Computed values

PBE+D3(BJ) predicts that VCl3 (R-3) (at 6 GPa) has an electronic density of states near the Fermi level (within about 0.2 eV) of 0.762 states/eV per atom, a spin polarisation of the electronic states near the Fermi level of 100 % and a maximum atom-resolved spin moment of 1.805 μB.

DFT-PBEsol predicts that ordered PbZr₀.₅Ti₀.₅O₃ (#123) (remark: doubtful) has a heat of formation of -2.45 eV per atom.

DFT-r2SCAN predicts that YLuSc₈Ga₂N₁₂ (#12) has a calculated E_gap of 0.54 eV.

DFT-r2SCAN gives ordered Ga₀.₅Al₀.₅Sb (#115) a volume per atom of 29.2 Å³/atom.

DFT-PBEsol gives ordered K₁.₅Li₁.₅P₀.₅As₀.₅ (#160) (+1.6% equibiaxial strain in (0001)) a volume per atom of 27.4 Å³/atom.

DFT-PBE predicts that ordered Si₀.₅Ge₀.₅ (#6) (uniaxially strained by -0.8% along [010]) (remark: doubtful: the gap is so narrow that the bands may be inverted) has an electron band mass of 0.40 m_0.

Measurements on Li2PtGa (F-43m) find a volume of 13.97 Å³/atom (diffraction). DFT-r2SCAN gives Li2PtGa (F-43m) a volume per atom of 13.7 Å³/atom.

As measured, unstrained Fe0.5Ni0.5 (alloy, Fm-3m) has a saturation moment per atom of 1.56 μB (single crystal, 300 K, disordered, volume magnetization). DFT-PBEsol gives NiFe (#166) (+1.5% equibiaxial strain in (0001)) a net magnetic moment μ of 1.57 Bohr magnetons per atom.

DFT-PBE gives ordered Ba₀.₅Sr₀.₅HfO₃ (#123) (at p = 5 GPa) a lattice parameter a of 4.138 Å, a c-axis length of 8.276 Å, a D_calc of 7.943 g cm⁻³, a mean distance to the closest neighbouring atom of 2.231 Å, a minimum first-shell coordination distance d_min of O of 2.042 Å and a maximum distance from O to its first-shell neighbors of 2.096 Å.

SevenNet-l3i5 (machine-learned potential) gives PbCdF₄ (#123) a B0 of 76 GPa.

CHGNet 0.3.0 (machine-learned potential) gives a nanosheet of ordered GeS₀.₅Se₀.₅ (+4% uniaxial strain along the shortest lattice vector, other dimensions fixed) (remark: doubtful: it relaxed to a cell whose proportions differ from the given one's by over 8%) an E(ε) − E(0) of 5.484 meV/atom and a uniaxial stress (tension positive) of 0.875 N/m.

PET-OMat-S (machine-learned potential) predicts that ordered Sc₀.₅Ga₀.₂₅Al₀.₂₅N (#160) (remark: without LO-TO splitting) has a highest-frequency Γ mode without LO–TO splitting of 696 1/cm.

rigid-ion Morse (force field) gives BaSr2MgGe2O8 (P-3m1) (-4.5% biaxial strain in the (0001) plane) an E(ε) − E(0) of 38.41 meV/atom and an average in-plane normal stress (+ tensile, − compressive) of -10.44 GPa.

SevenNet-0 (machine-learned potential) predicts that Fe2CoPd2Ni3 (C2/m) (+0.8% biaxial strain in the (010) plane) has a volume per atom of 12.3 Å³/atom.

WC gives Lu2ScIn9 (P-3m1) an electronic density of states near the Fermi level (within about 0.4 eV) of 0.438 states/eV per atom.

DFT-r2SCAN predicts that Hf₃SnO₈ (#115) (at p = 6 GPa) has a calculated minimum vertical band gap of 3.508 eV.